Simulation summary

Task: estimate the DFT-PBEsol result for TiAgAl2 (P4mm, No. 99).
Answer: enthalpy of formation -0.1 eV/atom

Q: What does hybrid DFT (HSE06) give for ReRh2 (Immm, No. 71)?
A: The cell volume per atom is 14 Å³ per atom.

Task: estimate the DFT (LDA) result for Ca2MgSe3 (P-3m1, No. 164).
Answer: cell volume per atom 23 Å³ per atom

Q: What does M06-SX give for In2Ga2P3As (Cmm2, No. 35)?
A: The calculated smallest direct gap is 1.571 eV.

Task: estimate the HSE12s result for tetragonal lithium metaborate.
Answer: calculated smallest direct gap 9.640 eV
As measured, LiBO2 (P21/c) has an optical gap of 7.56 eV (vacuum-UV transmission cutoff).

Task: estimate the DFT (r2SCAN) result for MgCuNi2C (P4/mmm, No. 123).
Answer: c33 298.8 GPa, c44 47.97 GPa, VRH Poisson's ratio 0.320, polycrystalline P-wave velocity 6.429 km s⁻¹, transverse elastic wave velocity in the polycrystal 3.307 km s⁻¹ and Debye temperature (elastic) 493.2 K

Q: What does hybrid DFT (HSE06) give for PdNiAuIn (Pmmm, No. 47) ((001) plane strained biaxially by -3%, remaining dimensions unchanged)?
A: The D(E) averaged from about 0.2 eV below to about 0.2 eV above E_F is 0.171 states/eV per atom, the elastic strain energy is 32.88 meV per atom and the average in-plane stress (σ_xx + σ_yy)/2 (tensile > 0) is -12.34 GPa.

Q: What does DFT (r2SCAN) give for chalcopyrite silver aluminum telluride ((110) plane strained biaxially by +1.6%, remaining dimensions unchanged)?
A: The total (electronic + ionic) dielectric constant is 10.